Computed values

PBEsol run on HfTi2NiSi4 (Pm) finished: lattice constant a = 4.941 Å, lattice constant b = 3.730 Å, lattice constant c = 6.529 Å, density = 6.249 g/cm³, mean distance to the nearest neighbour = 2.415 Å, β of the conventional cell = 100.5 °
PBEsol run on MgZnAsCl (P3m1) finished: lattice constant a = 4.367 Å, lattice constant c = 6.181 Å, density = 3.254 g/cm³, mean distance to the nearest neighbour = 2.436 Å
PBEsol run on SrCaMn2O5 (Pmmm) finished: lattice constant a = 3.655 Å, lattice constant b = 5.383 Å, lattice constant c = 5.396 Å, density = 4.967 g/cm³, mean distance to the nearest neighbour = 2.033 Å
PBEsol run on Sc3In2N5 (C2/m) finished: lattice constant a = 10.58 Å, lattice constant b = 3.232 Å, lattice constant c = 7.885 Å, density = 6.139 g/cm³, mean distance to the nearest neighbour = 2.235 Å, β of the conventional cell = 119.4 °
PBE+D3(BJ) run on 2H-SnS2 (P-3m1), +1.6% biaxial strain in the (0001) plane finished: lattice constant a = 3.728 Å, lattice constant c = 5.716 Å, density = 4.413 g/cm³, mean distance to the nearest neighbour = 2.599 Å, shortest distance from Sn to its first shell of neighbours = 2.599 Å, longest distance from Sn to its first shell of neighbours = 2.599 Å [measured: unstrained SnS2 (P-3m1): a = 3.649 Å (powder X-ray diffraction); unstrained SnS2 (hexagonal, P-3m1): density 4.5 g/cm³]
PBE run on GePb3 (P-4m2), at a pressure of 1 GPa finished: lattice constant a = 4.695 Å, density = 7.716 g/cm³, mean distance to the nearest neighbour = 2.851 Å, shortest distance from Ge to its first shell of neighbours = 2.804 Å, longest distance from Ge to its first shell of neighbours = 2.804 Å, change in volume = -3.093 %
PBE+U run on RbCoF4 (Amm2) finished: lattice constant a = 3.971 Å, lattice constant b = 16.15 Å, lattice constant c = 9.283 Å
PBE run on NdCrCo3C (P6/mmm) finished: lattice constant a = 5.115 Å, lattice constant c = 6.796 Å